Calculated properties

SevenNet-l3i5 (machine-learned potential) predicts that Si3Ge (P-4m2) has a volume per atom of 21.2 Å^3/atom.
DFT (LDA) predicts that AlGa2InSbAs3 (Cm) has a volume per atom of 24.8 Å^3/atom.
DFT-PBEsol predicts that WGeSi (Cm) has a volume per atom of 14.1 Å^3/atom.
PBE+D3(BJ) gives BiSbSeTe2 (C2/m) a volume per atom of 30.8 Å^3/atom.
Stillinger-Weber (force field) gives Cd3STe2 (P31m) a volume per atom of 30.7 Å^3/atom.
DFT-PBE predicts that In2Ag (P-3m1) has a volume per atom of 23.4 Å^3/atom. Experimentally, In2Ag (I4/mcm) has a volume of 22.17 Å³/atom (diffraction).
DFT-PBE gives rock-salt strontium sulfide a volume per atom of 27.8 Å^3/atom. In the lab, it shows a volume of 27.14 Å³/atom (diffraction).
DFT-PBE predicts that Heusler InAu2Lu has a volume per atom of 20.8 Å^3/atom. As measured, it has a volume of 19.84 Å³/atom (diffraction).
SevenNet-0+D3(BJ) (machine-learned potential) gives ZnCdTe2 (Cm) a volume per atom of 31.2 Å^3/atom.
DFT-PBEsol gives Ti2LiNaO4 (C2/m) a volume per atom of 9.7 Å^3/atom.
DFT-PBE predicts that TaCo3Al2 (Pmma) has a volume per atom of 12.8 Å^3/atom.
MACE-MPA-0 (machine-learned potential) gives Al3GaTi2Zr2 (P2/m) a volume per atom of 17.6 Å^3/atom.